Calculated properties

Within DFT (PBE), Mn<sub>5</sub>Nb<sub>5</sub>Si<sub>6</sub> in P31m (at 2 GPa) is found to have a mean atomic volume of 14.2 Å^3/atom.
Within PBE+D3(BJ), B1 zinc monoxide is found to have a mean atomic volume of 10.0 Å^3/atom. Experimentally, ZnO (P63mc) has a volume of 11.90 Å³/atom (293 K, diffraction).
Within SevenNet-l3i5 (machine-learned potential), Ce<sub>3</sub>Ga in Pm-3m is found to have a mean atomic volume of 25.2 Å^3/atom.
Within DFT (PBEsol), Ga2AlAsSb2 in P3m1 is found to have a mean atomic volume of 26.6 Å^3/atom.
1T-SSeSn was studied in optB88-vdW, where its mean atomic volume equals 25.4 Å^3/atom.
Within DFT (PBE), Dy<sub>11</sub>Fe<sub>4</sub>In<sub>5</sub>Tl<sub>4</sub> in Cmmm is found to have a mean atomic volume of 24.2 Å^3/atom.
Within DFT (PBE), B<sub>4</sub>CrFeSc<sub>2</sub> in Pmmn is found to have a mean atomic volume of 11.4 Å^3/atom.
Within EAM (force field), Fe<sub>3</sub>Ni<sub>2</sub> in P4/mmm (-0.75% biaxial strain in the (100) plane) is found to have a mean atomic volume of 11.3 Å^3/atom.
O<sub>6</sub>Sr<sub>2</sub>TiZr in Pmm2 was studied in MACE-MPA-0 (machine-learned potential), where its mean atomic volume equals 13.8 Å^3/atom.
L12 FePd<sub>3</sub> (+0.8% biaxial strain in the (110) plane) was studied in DFT (PBEsol), where its mean atomic volume equals 14.1 Å^3/atom.
orthorhombic yttrium monoaluminate (-2% uniaxial strain along [001]) was studied in DFT (PBEsol), where its mean atomic volume equals 10.0 Å^3/atom. Experimentally, unstrained YAlO3 (P63/mmc) has a volume of 12.34 Å³/atom (diffraction).
Within DFT (PBEsol), Cu<sub>2</sub>O<sub>4</sub>Si in I4<sub>1</sub>/amd (-0.75% uniaxial strain along [001]) is found to have a mean atomic volume of 10.5 Å^3/atom.